First-principles data

compound & space group & system & observed & theory & remark & result \\
\hline
tetragonal ordered PtCd$_{0.5}$Zn$_{0.5}$ & P4/mmm & - & - & r2SCAN & - & enthalpy of formation -0.52 eV/atom \\
cubic YbNi$_{4}$Au & F-43m & - & - & BEEF-vdW & - & enthalpy of formation -0.28 eV/atom \\
monoclinic ZnCdSSe & Cm & -1% biaxial strain parallel to (001) & Cd0.5Zn0.5S0.5Se0.5 (wurtzite, P63mc): band gap 2.45 eV (film, 300 K, optical transmission) & HISS & - & calculated E$_{g}$ (direct) 2.545 eV \\
orthorhombic TaNb$_{5}$ & Cmmm & - & - & PBEsol & - & speed of sound (longitudinal, polycrystalline) 4.840 km s⁻¹; S-wave velocity of the polycrystalline material 1.943 km s⁻¹; Debye temperature from elastic wave velocities 252.2 K \\
monoclinic LaBrClI & Pm & sheared by +1.12% between the [100] and [010] axes & - & r2SCAN & without LO-TO splitting & highest phonon wavenumber at q = 0 (without LO–TO splitting) 211 cm-1 \\
Hf$_{2}$PbC MAX phase & - & -1.5% biaxial strain parallel to (0001) & - & r2SCAN & - & N(E) within ~0.2 eV of E$_{F}$ 0.397 states/eV per atom; E$_{strained}$ − E$_{unstrained}$ 7.461 meV/atom; average in-plane stress (tensile positive) -4.193 GPa \\
orthorhombic SbNbO$_{4}$ & Cmc2$_{1}$ & +0.8% biaxial strain parallel to (001) & - & PBEsol & - & lowest zone-center optical phonon frequency (negative if imaginary) 46.78 cm-1 \\
orthorhombic LaLuO$_{3}$ & - & - & optical gap 5.6 eV (perovskite) & HSE06 & - & calculated bandgap 6.36 eV \\
trigonal Sr$_{2}$TeI$_{2}$ & P-3m1 & +2% biaxial strain parallel to (0001) & - & HSE06+D3 & - & a-axis lattice constant 4.852 Å; c lattice constant 10.79 Å; crystallographic density D$_{x}$ 4.202 g/cm3; average nearest-neighbor distance 3.311 Å; minimum distance from Sr to its nearest neighbors 3.294 Å; maximum first-shell bond length around strontium 3.380 Å \\
tetragonal ordered AlP$_{0.5}$As$_{0.5}$ & P-4m2 & -2% biaxial strain parallel to (110) & - & r2SCAN & - & ε$_{⊥}$ (normal to the (110) plane) 1.885 % \\
triclinic Ge$_{3}$Se$_{4}$O$_{2}$ & P1 & +2.4% biaxial strain parallel to (010) & - & LDA & - & E$_{strained}$ − E$_{unstrained}$ 5.723 meV/atom; average in-plane stress (tensile positive) 1.688 GPa \\
OsSe2 & Pa-3 & - & - & PBEsol & - & N(E) within ~0.4 eV of E$_{F}$ 0.471 states/eV per atom; Hill-averaged shear modulus G$_{H}$ 115.2 GPa; Hill-averaged Young's modulus 285.4 GPa; C$_{11}$ 385.6 GPa; C$_{12}$ 79.92 GPa; C$_{44}$ 95.29 GPa \\